Calculated properties

Formula	Symmetry	Case	experiment	Theory	Remark	Result
hcp La	P63/mmc	-	-	TPSS	-	DOS within ~0.2 eV of EF 1.804 states/eV per atom
tetragonal Pb₃Zr₂O₇	No. 139	-	-	DFT (r2SCAN)	-	cell length a 4.156 Å; cell length c 21.05 Å; volumetric mass density 8.369 g/cm³; ⟨dNN⟩ 2.197 Å; shortest Zr–neighbor distance in the first coordination shell 2.078 Å; maximum first-shell Zr–neighbour separation r_max 2.124 Å
cubic LiCl	No. 221	-	LiCl (Fm-3m): volume = 17.00 Å³/atom (diffraction)	r2SCAN+D4	-	cell volume per atom 17.2 Å³ per atom
orthorhombic Ag₄In₂SnSb	No. 25	P = 4.5 GPa	-	DFT (PBE)	-	cell volume per atom 21.2 Å³ per atom
InGaP2	P3m1	+1.6% biaxial strain in the (0001) plane, other dimensions held	-	PBE+D3	-	E_strain 5.940 meV atom⁻¹; average of the two in-plane principal stresses (tension taken as positive) 2.460 GPa
tetragonal LiCuH₂	No. 123	-	-	optB88-vdW	doubtful: it includes the strain energy of another functional's geometry	heat of formation -0.12 eV/atom
tetragonal La₃In₄Cl	No. 140	-	-	PET-OMat-S (machine-learned potential)	without LO-TO splitting	top zone-centre optical mode 186 cm^-1
monoclinic BiSbSe₂Te	No. 10	-	BiSbSe2Te (tetradymite solid solution, R-3m): band gap = 0.3 eV (77 K, scanning tunneling spectroscopy)	hybrid DFT (HSE06)	-	theoretical bandgap energy 0.66 eV